At the HSE06 level, Ba2LaBiO6 (C2/m) (-4.5% strain along [010], no Poisson relaxation) shows a calculated band gap of 3.76 eV. Experimentally, unstrained Ba2LaBiO6 (C2/m) has a band gap of 1.6 eV (optical absorption).
At the optB88-vdW level, Zr3S4Te2 (P3m1) (-1% biaxial strain in the (0001) plane) shows a calculated band gap of 0.00 eV.
According to PBEsol, Ti4WCo5 (P4/mmm) has a calculated band gap of 0.00 eV.
At the HSE06 level, CrAu4 (C2/m) (+1.5% biaxial strain in the (001) plane) shows a calculated band gap of 0.00 eV.
According to TASK, Ta2WO8 (Cm) has a calculated band gap of 2.28 eV.
At the BLYP level, Mo2RuNi (Pmmm) shows a calculated band gap of 0.00 eV.
At the HSE06 level, In2S3 (C2/m) (keeping the Sc2S3 lattice) shows a calculated band gap of 1.73 eV. Measurements on unstrained In2S3 (β, I41/amd) find a band gap of 2.0 eV.
According to PBEsol+DMFT, Fe2RuIn3 (P4/mmm) has a calculated band gap of 0.00 eV.
At the HSE06 level, ordered Na0.5Li1.5Se (P-4m2) (keeping the NaLi3S2 lattice) shows a calculated band gap of 3.92 eV.
At the WC level, KLaGe2O6 (Imm2) shows a calculated band gap of 0.59 eV.
At the PBEsol level, IrCu8 (I4/mmm) (+1.5% strain along [110], no Poisson relaxation) shows a calculated band gap of 0.00 eV.
According to r²SCAN+SOC, HfTaIr4Zn2 (P4/mmm) has a calculated band gap of 0.00 eV.
According to HISS, TaNb5AsBi5 (Imm2) has a calculated band gap of 0.00 eV.
According to HSE06, Na2Sc2SeTe3 (C2) (on the lattice of Na2Ga2SeTe3) has a calculated band gap of 2.77 eV.
At the PBEsol level, SrMg2Bi2 (I4/mmm) (-1% biaxial strain in the (001) plane) shows a calculated band gap of 0.00 eV.
At the LDA level, Al5N2Sb2P (Cm) shows a calculated band gap of 0.00 eV.